First-principles data

Crystal  Space group  Case  Functional  Remark  Result  experimental value
Pd  -  point defect Oᵢ×, periodic cell with 27 atoms  DFT (LDA)  doubtful  density of states N(E) averaged over approximately E_F ± 0.4 eV 1.514 states/eV per atom  -
B20 NiSi  P2₁3, #198  -  DFT-PBEsol  -  density of states N(E) averaged over approximately E_F ± 0.2 eV 0.348 states/eV per atom  -
Sc₃AlN₄  Pmmm, #47  point defect Al(Sc)× (site 2 of 2), in-plane biaxial strain of +0.75%, (100) orientation (pseudocubic {110}), 32-atom simulation cell  DFT-PBEsol  -  mean outward displacement of first-shell atoms from the defect site -0.064 angstrom; max. displacement of host atoms 0.081 angstrom  -
zabuyelite (Li₂CO₃)  C2/c, #15  (001) face, 5.8 Å thin film  DFT-PBEsol  -  electron affinity χ 0.51 eV  -
SnZnTe2  R3m  sheet, 2 layers  PBE0@PBE  -  calculated E_g (direct) 1.741 eV  -
C54 TiSi₂(100) surface  -  4.8 Å thin film  DFT-PBEsol  -  vacuum work function 3.95 eV  TiSi2 (Fddd): work function 3.95 eV
InScN₂  P4/mmm, #123  point defect Ti(Sc), substitution level 1/8  DFT-PBEsol  -  calculated largest E_g near the Fermi energy 0.615 eV; calculated HOMO-LUMO energy gap ΔE_HL 0.000 eV  -
LiOH  P4/nmm, #129  -  rev-vdW-DF2  -  unit-cell parameter a 3.529 angstrom; c 4.270 angstrom; density ρ 1.496 g cm⁻³; average nearest-neighbor distance ⟨d_NN⟩ 1.302 angstrom; mean interlayer spacing ⟨d⟩ 4.270 angstrom  a = 3.546, c = 4.334 Å (red PbO type), density 1.45 g/cm³ (tetragonal)
Cu2FeSnSe4  I-42m  -  DFT (r2SCAN)  -  density of states N(E) averaged over approximately E_F ± 0.4 eV 0.216 states/eV per atom; maximum site-projected spin moment 3.279 μB  -
hexagonal K₃Sb  -  -  DFT (LDA)  -  enthalpy of formation -0.46 eV per atom  formation enthalpy -188 kJ/mol (hexagonal DO18, 298 K)
Cd₂Hg₂Cl₃I₅  Pmm2, #25  point defect Au(Hg) (next to 4 I), substitution level 1/4  PBE+D3(BJ)  -  unit-cell parameter a 4.218 angstrom; lattice constant b 4.329 angstrom; c 22.95 angstrom; average bond length at the dopant site (4 nearest neighbors) 2.734 angstrom; relative change in volume per atom -1.296 %  -
MgZnO₂  Pmn2₁, #31  -  PBE+D3  -  calculated energy gap 1.69 eV  MgZnO2 (alloy, P63mc): band gap 4.5 eV (film)